DFT results

At the r²SCAN+rVV10 level, a random mixed crystal of Ga<sub>x</sub>In<sub>1−x</sub>Sb (x = 0.622) (F-43m, no. 216) shows a V/N of 31 Å³ per atom.
At the DFT-r2SCAN level, a random mixed crystal of (Mg<sub>x</sub>Mn<sub>1−x</sub>)<sub>2</sub>Si (x = 0.619) (Fm-3m, no. 225) shows a V/N of 20 Å³ per atom.
According to DFT-r2SCAN, A-site-ordered perovskite SrCu<sub>3</sub>Fe<sub>4</sub>O<sub>12</sub> has a V/N of 10 Å³ per atom.
At the r²SCAN+rVV10 level, rhombohedral Ag<sub>2</sub>TeBr<sub>6</sub> (R-3, no. 148) shows a V/N of 29 Å³ per atom.
According to DFT-r2SCAN, tetragonal LaRh<sub>2</sub>B<sub>2</sub>C (I4/mmm, no. 139) has a V/N of 13 Å³ per atom.
At the r²SCAN+U level, monoclinic Bi<sub>3</sub>FeO<sub>7</sub> (bismuth iron oxide) (P2<sub>1</sub>, no. 4) shows a V/N of 14 Å³ per atom.
According to r²SCAN+rVV10, orthorhombic Ca<sub>3</sub>In<sub>2</sub>As<sub>4</sub> (calcium indium arsenide) (Pnnm, no. 58) has a V/N of 25 Å³ per atom.
According to DFT-r2SCAN, a random mixed crystal of (In<sub>x</sub>La<sub>1−x</sub>)<sub>2</sub>O<sub>3</sub> (x = 0.25) (Ia-3, no. 206) has a V/N of 17 Å³ per atom.
According to r²SCAN+rVV10, a random mixed crystal of Si(S<sub>1−x</sub>Se<sub>x</sub>)<sub>2</sub> (x = 0.75) (Ibam, no. 72) has a V/N of 27 Å³ per atom.
According to r²SCAN+rVV10, triclinic C<sub>8</sub>H<sub>8</sub>BiCl<sub>3</sub>N<sub>4</sub> (P-1, no. 2) has a V/N of 13 Å³ per atom. In the lab, it shows a volume of 13.29 Å³/atom (100 K, diffraction).
According to r²SCAN+U, a random mixed crystal of SrMo<sub>x</sub>Ru<sub>1−x</sub>O<sub>3</sub> (x = 0.5) (Pm-3m, no. 221) has a V/N of 12 Å³ per atom.
According to DFT-r2SCAN, a random mixed crystal of Ta<sub>x</sub>Ti<sub>1−x</sub>B<sub>2</sub> (x = 0.75) (P6/mmm, no. 191) has a V/N of 9 Å³ per atom.